Calculated properties

Compound, Space group, Case, experiment, Functional, Remark, Result
Ba4SeS5, Cm, -, -, r2SCAN, -, maximum zone-centre vibrational frequency of the computational cell 427.5 cm-1; excess enthalpy over a mechanical mixture of Cmc21 Ba2Se3 and Cmc21 Ba2S3 3.544 meV per atom
tetragonal W2InSi3, P4mm, -, -, r2SCAN, -, "density of electronic states g(E) within roughly 0.2 eV on either side of the Fermi level 0.367 states/eV per atom; Drude plasma energy ħω_p averaged over directions 2.945 eV; intraband plasma energy for polarisation parallel to the basal plane 3.566 eV; ħω_p,c 0.766 eV; orientation-averaged ρλ product 22.06 10⁻¹⁶ Ω m²; ρ_0λ within the basal plane 15.07 10⁻¹⁶ Ω m²"
tetragonal hafnium diphosphide (HfP2), P4/nmm, -, -, PBEsol, -, formation energy -1.0 eV/atom
cubic Mo6RuAg, Pm-3, -, -, BEEF-vdW, -, density of electronic states g(E) within roughly 0.2 eV on either side of the Fermi level 1.263 states/eV per atom
monoclinic aluminum arsenate (AlAsO4), P2/c, -, -, HSE06, -, computed band gap 4.9 eV
monoclinic CaAg2, C2/m, -, CaAg2 (Imma): volume 23.05 Å³/atom (diffraction), r2SCAN, -, cell volume per atom 23 Å^3/atom
orthorhombic BeZn3S4, Amm2, -, -, r²SCAN+D3(BJ), -, average high-frequency dielectric constant 5.311; mean long-wavelength refractive index 2.304
cubic TiFe4Pd, F-43m, fixed ZrFe4Pd cell, -, r²SCAN+SOC, doubtful, density of electronic states g(E) within roughly 0.2 eV on either side of the Fermi level 0.784 states/eV per atom; largest local magnetic moment (spin contribution) 2.743 μB; largest orbital moment magnitude on any atom 0.050 μB
trigonal SrAg2Se2, P-3m1, -, -, PET-OMAD-S (machine-learned potential), -, B_0 53 GPa
tetragonal Y2Sc2O, P4/mmm, -, -, AM05, without LO-TO splitting, highest optical phonon frequency at Γ 422 cm-1
tetragonal Hf3TiRh2, P4mm, -, -, PBEsol, without LO-TO splitting, highest optical phonon frequency at Γ 264 cm-1
rhombohedral InGa2AlSb4, R3m, -, -, LDA, -, formation energy -0.1 eV/atom
orthorhombic ZrTaNiSi3, Amm2, -, -, PET-OMat-S (machine-learned potential), -, Hill-averaged shear modulus G_H 73.01 GPa; modulus of elasticity (Hill average) 186.0 GPa; polycrystalline Poisson's ratio ν (Hill average) 0.274; longitudinal acoustic velocity (polycrystalline average) 5.639 km s⁻¹; transverse acoustic velocity v_T in polycrystalline form 3.147 km s⁻¹; θ_D^el 417.6 K
half-Heusler HfIrSb, F-43m, -, -, HSE06, -, C44 90.11 GPa; polycrystalline Poisson's ratio ν (Hill average) 0.292; longitudinal acoustic velocity (polycrystalline average) 4.671 km s⁻¹; transverse acoustic velocity v_T in polycrystalline form 2.531 km s⁻¹; θ_D^el 307.1 K
MgCd2HgSe4, I-42m, -1.2% biaxial strain in the (001) plane, -, DD-r²SCANH, -, "computed direct gap E_g,dir 1.911 eV"
NiAs-type barium oxide, -, (11-20) in-plane biaxial strain of -2%, -, PBEsol, -, cell volume per atom 19 Å^3/atom
monoclinic Cu2Al2Te3Se, C2, -, -, PET-MAD-S 1.6 (machine-learned potential), -, cell volume per atom 26 Å^3/atom
rutile tin dioxide, -, uniaxially strained by +2.4% along [001], unstrained SnO2 (P42/mnm): band gap 3.5 eV (approximate), PBEsol, -, "computed direct gap E_g,dir 0.674 eV"
monoclinic SrH2GeO2BrCl, Cm, -, -, PBEsol, -, "computed direct gap E_g,dir 2.762 eV"
rhombohedral ScAl2CNO, R-3m, uniaxially strained by -1.5% along [11-20], -, HSE06, -, computed band gap 0.9 eV
rhombohedral strontium carbonate (SrCO3), R3m, uniaxially strained by +1% along [1-100], unstrained SrCO3 (Pnma): volume 12.95 Å³/atom (diffraction), PBEsol, -, cell volume per atom 13 Å^3/atom
Rh2NiCu4, I4/mmm, -, -, SevenNet-0 (machine-learned potential), doubtful: it relaxed to a cell whose proportions differ from the given one's by over 8%, cell volume per atom 14 Å^3/atom
Ca2CoNiIn4, Amm2, -, -, optB88-vdW, doubtful: it includes the strain energy of another functional's geometry, formation energy -0.3 eV/atom
rhombohedral CdHg2Cu2Te5, R3m, -, -, SOGGA11, -, formation energy -0.2 eV/atom